{"formula": "FeCaSrRaSe6", "sg": "F-43m", "xc": "DFT (PBEsol)", "formation energy [eV/atom]": -1.0}
{"formula": "BaAgGa6", "sg": "P4/mmm", "xc": "DFT (PBEsol)", "lattice constant a [Å]": 4.562, "lattice constant c [Å]": 7.888, "density [g/cm³]": 6.712, "mean distance to the nearest neighbour [Å]": 2.716}
{"formula": "Zn4Zr3Si2", "sg": "P-62m", "xc": "PET-OMAD-S (machine-learned potential)", "volume [Å³/atom]": 16}
{"formula": "Ga2AlIn3As3Sb3", "sg": "P31m", "xc": "DFT (PBEsol)", "elastic constant C44 [GPa]": 21.67, "Poisson's ratio (Hill average)": 0.282, "Vickers hardness (empirical estimate) [GPa]": 4.124, "longitudinal speed of sound in a polycrystal [km/s]": 4.105, "transverse speed of sound in a polycrystal [km/s]": 2.260, "elastic Debye temperature [K]": 245.5}
{"formula": "GaPdBa", "sg": "P2_1/c", "xc": "SevenNet-0 (machine-learned potential)", "volume [Å³/atom]": 28}
{"formula": "Al2Cr3NbC2", "sg": "P3m1", "xc": "DFT (PBEsol)", "remark": "without LO-TO splitting", "highest zone-center phonon [cm-1]": 691}
{"formula": "AlGa3Te3Se", "sg": "Cm", "case": "-0.5% biaxial strain in the (001) plane", "xc": "rev-vdW-DF2", "energy relative to the unstrained cell [meV/atom]": 0.501, "mean in-plane stress, positive in tension [GPa]": -0.463}
{"formula": "Sn3TaSSe7", "sg": "P3m1", "xc": "BEEF-vdW", "calculated band gap [eV]": 0.0}
{"formula": "Sn2BaTe3", "sg": "P-3m1", "case": "P-3m1 order with 17% unlike pairs", "xc": "DFT (PBEsol)", "formation energy [eV/atom]": -0.7}
{"formula": "CsO2Cl", "sg": "Cmcm", "case": "+3% biaxial strain in the (100) plane", "xc": "hybrid DFT (HSE06)", "calculated smallest direct gap [eV]": 4.426, "hole mass (harmonic mean over directions) [m_e]": 2.374, "energy relative to the unstrained cell [meV/atom]": 1.727, "mean in-plane stress, positive in tension [GPa]": 0.480}
{"formula": "GaAl5Sb5As", "sg": "P1", "xc": "r2SCAN+D4+SOC", "formation energy [eV/atom]": -0.3}
{"formula": "AlB2-type TaB2", "sg": "P6/mmm", "case": "-1.5% biaxial strain in the (10-10) plane", "xc": "DFT (r2SCAN)", "density of states within about 0.2 eV of the Fermi level [states/eV per atom]": 0.309, "mean Fermi velocity [10⁵ m/s]": 9.276, "energy relative to the unstrained cell [meV/atom]": 8.701, "mean in-plane stress, positive in tension [GPa]": -10.26}
{"formula": "Fe7Ni", "sg": "Fm-3m", "xc": "SevenNet-l3i5 (machine-learned potential)", "remark": "not the ground state", "formation energy [eV/atom]": 0.0}
{"formula": "LaNaK2F6", "sg": "I4/m", "case": "+1.5% biaxial strain in the (001) plane", "xc": "DFT (PBEsol)", "electron effective mass [m_e]": 0.57}
{"formula": "Al4P2AsSb", "sg": "P3m1", "xc": "optPBE-vdW", "lowest optical phonon at the zone centre (negative if imaginary) [cm⁻¹]": 49.73}
{"formula": "33R-SiC", "sg": "R3m", "case": "at 4 GPa", "measured": "SiC (cubic, F-43m) at ambient pressure: smallest direct gap 6.0 eV (300 K)", "xc": "DFT (PBEsol)", "calculated smallest direct gap [eV]": 3.001}
{"formula": "C4H4Cl2HgN2O", "sg": "P2_1/c", "xc": "HSE06+D3", "calculated band gap [eV]": 4.1}
{"formula": "Ruddlesden-Popper distrontium titanate", "sg": "I4/mmm", "case": "+1.5% shear strain between [110] and [001]", "xc": "DFT (r2SCAN)", "remark": "doubtful", "hole mass (harmonic mean over directions) [m_e]": 1.504}
{"formula": "In4Al2NAs5", "sg": "Pm", "xc": "DFT (r2SCAN)", "volume [Å³/atom]": 24}
{"formula": "CaP2GeO6", "sg": "R-3", "xc": "DFT (PBEsol)", "remark": "doubtful: the cell's symmetry or starting geometry may have kept it from a lower structure", "elastic constant C44 [GPa]": 32.25}
{"formula": "zirconium titanate", "sg": "I4_1md", "case": "at 9 GPa", "measured": "ZrTiO4 (alloy, Pbcn) at ambient pressure: band gap 3.65 eV (diffuse reflectance at room temperature)", "xc": "LDA+U", "calculated smallest direct gap [eV]": 2.837}
{"formula": "SbTeSe3", "sg": "P21/m", "case": "at 1.5 GPa", "xc": "DFT (r2SCAN)", "remark": "doubtful: the cell's symmetry or starting geometry may have kept it from a lower structure", "lattice constant a [Å]": 6.278, "lattice constant b [Å]": 4.236, "lattice constant c [Å]": 11.01, "density [g/cm³]": 5.566, "mean distance to the nearest neighbour [Å]": 2.632, "shortest distance from Se to its first shell of neighbours [Å]": 2.445}
{"formula": "ReSTe", "sg": "Cm", "xc": "rev-vdW-DF2", "density of states within about 0.4 eV of the Fermi level [states/eV per atom]": 0.352}
{"formula": "Ir7Nb5", "sg": "Pmm2", "xc": "DFT (r2SCAN)", "density of states within about 0.4 eV of the Fermi level [states/eV per atom]": 0.780}
{"formula": "In3S4", "sg": "Cmmm", "measured": "In3S4 (Fd-3m): volume 22.02 Å³/atom (diffraction)", "xc": "BEEF-vdW", "volume [Å³/atom]": 24}
{"formula": "Ni6Ti7", "sg": "R-3m", "case": "+1.5% biaxial strain in the (0001) plane", "xc": "r2SCAN+rVV10", "density of states within about 0.4 eV of the Fermi level [states/eV per atom]": 1.177, "energy relative to the unstrained cell [meV/atom]": 5.420, "mean in-plane stress, positive in tension [GPa]": 4.086}
{"formula": "tin monotelluride", "sg": "Pnma", "case": "+0.5% uniaxial strain along [010]", "measured": "unstrained SnTe (Fm-3m): volume 31.11 Å³/atom (diffraction)", "xc": "r2SCAN+rVV10", "volume [Å³/atom]": 32}
{"formula": "CoHf6Te2", "sg": "P-62m", "case": "on the lattice of Hf6CoSe2", "xc": "DFT (r2SCAN)", "mean distance to the nearest neighbour [Å]": 2.700, "mean distance from the Te site to its 9 nearest neighbours [Å]": 2.872}
{"formula": "carbon diselenide", "sg": "Pa-3", "xc": "rVV10", "energy relative to the P42/mnm structure [meV/atom]": -16.62}
{"formula": "BiHgP", "sg": "R3m", "xc": "SevenNet-0 (machine-learned potential)", "remark": "doubtful: it relaxed to a cell whose proportions differ from the given one's by over 8%", "shear modulus (Hill average) [GPa]": 4.06, "Young's modulus (Hill average) [GPa]": 11.52, "elastic constant C11 [GPa]": 43.03, "elastic constant C12 [GPa]": 21.86, "elastic constant C13 [GPa]": 16.99, "elastic constant C33 [GPa]": 26.70}
{"formula": "SnAu4K4Ge", "sg": "C2", "case": "on the lattice of K4Au4SnPb", "xc": "DFT (r2SCAN)", "mean distance to the nearest neighbour [Å]": 2.951, "mean distance from the Ge site to its 4 nearest neighbours [Å]": 2.643}
{"formula": "coesite (silicon(IV) oxide)", "case": "-1.6% biaxial strain in the (010) plane", "measured": "unstrained SiO2 (C2/c): volume 11.38 Å³/atom (diffraction)", "xc": "hybrid DFT (HSE06)", "volume [Å³/atom]": 11}